Computed values

W3Mo3Al2 (Pmm2, orthorhombic) was studied in MACE-MPA-0 (machine-learned potential) (remark: without LO-TO splitting), where its highest zone-center phonon equals 335 cm⁻¹.
Within MACE-MPA-0 (machine-learned potential), In5AlAs2Sb4 (P3m1, trigonal) (+2% (0001) biaxial strain) (remark: without LO-TO splitting) is found to have a highest zone-center phonon of 295 cm⁻¹.
Within r2SCAN, Sb3Se2 (R-3m, rhombohedral) (remark: without LO-TO splitting) is found to have a highest zone-center phonon of 184 cm⁻¹.
Within HSE06, AsCrF6 (R-3) (remark: without LO-TO splitting) is found to have a highest zone-center phonon of 611 cm⁻¹.
Within Stillinger-Weber (force field), HgZnSe2 (I-42d) (at 4.5 GPa) (remark: without LO-TO splitting) is found to have a highest zone-center phonon of 336 cm⁻¹.
Within PBEsol, Ba4GeS5 (I4, tetragonal) (remark: without LO-TO splitting) is found to have a highest zone-center phonon of 284 cm⁻¹.
Mg3N2 (magnesium nitride) (P63/mmc, hexagonal) ((0001) in-plane biaxial strain of -2.25%, no out-of-plane cell relaxation) was studied in LDA (remark: without LO-TO splitting), where its highest zone-center phonon equals 726 cm⁻¹.
Within PBEsol, Ca3AlN3 (P4/mmm) (-1% uniaxial strain along [001]) (remark: without LO-TO splitting) is found to have a highest zone-center phonon of 957 cm⁻¹.
Within r2SCAN+D3(BJ), RePtMo2S8 (P-6m2, hexagonal) (remark: without LO-TO splitting) is found to have a highest zone-center phonon of 458 cm⁻¹.
Within PET-OMAD-S (machine-learned potential), Y3Rh2Ag (P4/mmm, tetragonal) ((001) in-plane biaxial strain of +1.5%, no out-of-plane cell relaxation) (remark: without LO-TO splitting) is found to have a highest zone-center phonon of 181 cm⁻¹.
Within HISS, Li2CdSn (F-43m, cubic) (remark: without LO-TO splitting) is found to have a highest zone-center phonon of 287 cm⁻¹.
Within r2SCAN, Ti2MnIr2CuGa2 (P-4m2, tetragonal) (remark: without LO-TO splitting) is found to have a highest zone-center phonon of 315 cm⁻¹.
Within SevenNet-l3i5 (machine-learned potential), Mg2Co3Ga (R-3m, rhombohedral) (-2% (0001) biaxial strain) (remark: without LO-TO splitting) is found to have a highest zone-center phonon of 328 cm⁻¹.
RbK4AuBi2 (R-3m, rhombohedral) was studied in PBEsol (remark: without LO-TO splitting), where its highest zone-center phonon equals 146 cm⁻¹.
CrCdInF6 (P312, trigonal) was studied in HSE06 (remark: without LO-TO splitting), where its highest zone-center phonon equals 510 cm⁻¹.
InS (Pnnm) (+1% biaxial strain in the (001) plane, other dimensions held) was studied in r2SCAN (remark: without LO-TO splitting), where its highest zone-center phonon equals 333 cm⁻¹. Experimentally, unstrained InS (Pnnm) has a highest zone-centre phonon of 317.6 cm⁻¹ (single crystal, 300 K, Raman scattering).
Ta2PdAuAl2 (C2/m) was studied in SevenNet-l3i5 (machine-learned potential) (remark: without LO-TO splitting), where its highest zone-center phonon equals 485 cm⁻¹.
ZrNi2Cu3 (P6/mmm, hexagonal) was studied in r2SCAN (remark: without LO-TO splitting), where its highest zone-center phonon equals 362 cm⁻¹.
Sr2YFeO6 (Fm-3m) was studied in HSE06 (remark: not the ground state; without LO-TO splitting), where its highest zone-center phonon equals 789 cm⁻¹.
Within HSE06, Hf2Ge (I4/mcm, tetragonal) ((001) in-plane biaxial strain of -3%, no out-of-plane cell relaxation) (remark: without LO-TO splitting) is found to have a highest zone-center phonon of 272 cm⁻¹.
Y2RuAgC (P4/mmm, tetragonal) was studied in PBEsol (remark: without LO-TO splitting), where its highest zone-center phonon equals 736 cm⁻¹.
CdZn3SeTe3 (Amm2, orthorhombic) was studied in r2SCAN (remark: without LO-TO splitting), where its highest zone-center phonon equals 192 cm⁻¹.
PbMgSSe (R3m, rhombohedral) was studied in PET-MAD-S 1.6 (machine-learned potential) (remark: without LO-TO splitting), where its highest zone-center phonon equals 230 cm⁻¹.
ZrAuCd2 (P4/mmm) was studied in PET-OMat-S (machine-learned potential) (remark: without LO-TO splitting), where its highest zone-center phonon equals 178 cm⁻¹.
Mn (manganese) (R-3m, rhombohedral) (external pressure of 5 GPa) was studied in r2SCAN (remark: without LO-TO splitting), where its highest zone-center phonon equals 298 cm⁻¹.
Ni4AgIn (Cmmm, orthorhombic) was studied in PBEsol (remark: without LO-TO splitting), where its highest zone-center phonon equals 248 cm⁻¹.
Within PET-OMAD-S (machine-learned potential), L10 AuCu (P4/mmm) (remark: without LO-TO splitting) is found to have a highest zone-center phonon of 198 cm⁻¹.
Within SevenNet-0 (machine-learned potential), Cd2Cu2SiGe (P-6m2) (remark: doubtful: it relaxed to a cell whose proportions differ from the given one's by over 8%; without LO-TO splitting) is found to have a highest zone-center phonon of 274 cm⁻¹.
Within r2SCAN, PdAu (C2/m, monoclinic) (remark: without LO-TO splitting) is found to have a highest zone-center phonon of 189 cm⁻¹.
Within r2SCAN, B1 scandium phosphide (remark: without LO-TO splitting) is found to have a highest zone-center phonon of 301 cm⁻¹.
MoBr6 (P-31m, trigonal) (external pressure of 1.5 GPa) was studied in PET-MAD-S 1.6+D3(BJ) (machine-learned potential) (remark: without LO-TO splitting), where its highest zone-center phonon equals 249 cm⁻¹.
Within r2SCAN, Mn3CdN (Pm-3m, cubic) (remark: not the ground state; without LO-TO splitting) is found to have a highest zone-center phonon of 575 cm⁻¹.